Within r²SCAN, a (11-20)-oriented surface of rhombohedral Ge3C in R3m, No. 160 (t_film = 7.3 Å) is found to have an ionization potential of 4.4 eV.
Within r²SCAN, a (10-10)-oriented surface of wurtzite zinc(II) oxide (t_film = 11.2 Å) is found to have an ionization potential of 5.9 eV. In experiments on it, the ionisation energy is 7.82 eV ((10-10) face).
Within PBEsol, a (010)-oriented surface of orthorhombic tantala (Ta2O5) in Pmmn, No. 59 (t_film = 13.0 Å) is found to have an ionization potential of 5.6 eV.
An ultrathin sheet of 3R-molybdenum diselenide (5-layer-thick film) was studied in HSE06@PBE (remark: doubtful), where its ionization potential equals 4.8 eV.
Within HSE06@PBE, an ultrathin sheet of trigonal CdBrI in P3m1, No. 156 (layer count 1) (remark: doubtful) is found to have an ionization potential of 7.0 eV.
An ultrathin sheet of monoclinic Nb2SeS3Br4 in Cm, No. 8 (3-layer-thick film) was studied in optB88-vdW, where its ionization potential equals 5.6 eV.
Within LDA, a (100)-oriented surface of tetragonal Hg4ZnTe5 in I-4m2, No. 119 (t_film = 4.6 Å) is found to have an ionization potential of 5.3 eV.
A (001)-oriented surface of tetragonal Na4OBr2 in I4/mmm, No. 139 (t_film = 7.3 Å) was studied in PBE, where its ionization potential equals 4.3 eV.
Within HSE06@PBE, a sheet of Bi2Sb2SeTe5 in Pm (1 layer) (remark: doubtful) is found to have an ionization potential of 5.3 eV.
A sheet of PtS2 in P-3m1 (2 layers) was studied in r²SCAN, where its ionization potential equals 5.7 eV.
A (100)-oriented surface of orthorhombic GeSiO4 in Cmmm, No. 65 (t_film = 9.2 Å) was studied in HSE06@PBE, where its ionization potential equals 9.2 eV.
An ultrathin sheet of PtTeS was studied in PBEsol, where its ionization potential equals 4.9 eV.